Calculations on alpha-WB (space group I41/amd) (+0.8% biaxial strain in the (001) plane) with SCAN yield a density of states within about 0.2 eV of the Fermi energy of 0.281 states/eV per atom.
With r²SCAN, we obtain for YTaAg₃Ga₃ (space group P4̄m2) an a-axis length of 4.339 Å, a c of 7.821 Å, a volumetric mass density of 9.053 g/cc, a mean nearest-neighbour distance of 2.840 Å, a minimum distance from Y to its nearest neighbors of 2.998 Å and a maximum first-shell bond length around yttrium of 3.095 Å.
With PBEsol, we obtain for GeSi₅ (space group Imm2) a theoretical E_g of 0.45 eV.
With PBE, we obtain for WNbMo₂ (space group Fm3̄m) (remark: doubtful) a density of states at the Fermi level of 0.464 states/eV per atom and a mean magnitude of the group velocity on the Fermi surface of 7.234 10⁵ m/s.
Calculations on ordered Mo₀.₅W₀.₅S₂ (space group P6̄m2) ((0001) in-plane biaxial strain of +2%, no out-of-plane cell relaxation) with optB88-vdW yield a softest optical mode frequency at q = 0 (negative if unstable) of 26.74 cm-1.
Calculations on YSc2GaN4 (space group I4/mmm) with PBE yield an a-axis length of 4.655 Å, a c of 8.917 Å, a volumetric mass density of 5.236 g/cc and a mean nearest-neighbour distance of 2.197 Å.
Calculations on PbSrRu₂O₆ (space group Fm3̄m) (cell parameters taken from BaSrRu₂O₆) with BLYP yield a density of states within about 0.2 eV of the Fermi energy of 0.473 states/eV per atom, a spin polarization near the Fermi level of 7.56 % and a largest on-site spin moment of 1.131 μB.
Calculations on ErVO3 (space group Pm-3m) with HSEsol (remark: doubtful) yield a magnetic moment of 0.20 μB/atom.
With mBJ, we obtain for YAlN2 (space group R-3m) an electron effective mass m* of 0.41 mₑ.
With PBE, we obtain for ZB InP an atomic volume of 26.5 A^3/atom. When it is measured, the volume is 25.03 Å³/atom (diffraction).
Calculations on a sheet of MoO₃ (both in-plane lattice constants changed by +0.75%) with HSE06@PBE yield an ionization potential (IP) of 9.63 eV.
With PBE, we obtain for AuPd₃Sn₄ (space group C2/m) an atomic volume of 21.3 A^3/atom.
With PET-MAD-S 1.6 (machine-learned potential), we obtain for InAuSb₂ (space group P4̄m2) (cell parameters taken from InGaSb₂) an elastic stiffness constant C44 of 7.10 GPa, a Poisson's ratio from the Hill-averaged bulk and shear moduli of 0.470, a longitudinal sound velocity v_l (polycrystalline) of 2.739 km/s, a polycrystalline transverse sound velocity of 0.653 km/s and a Debye temperature from elastic wave velocities of 69.99 K.
Calculations on BaSrHfPbO₆ (space group F4̄3m) with r²SCAN (remark: doubtful) yield a hole effective mass (harmonic mean over directions) of 1.269 mₑ.
With r²SCAN, we obtain for full-Heusler VMn₂Al (remark: doubtful) a magnetic moment of 0.50 μB/atom. In the lab, VMn2Al (Fm-3m) shows a saturation moment per atom of 0.455 μB (L2_1).
Calculations on FeCoPtNi5 (space group P4/mmm) (+1.2% uniaxial strain along [110]) with PET-OMat-S (machine-learned potential) yield an atomic volume of 11.6 A^3/atom.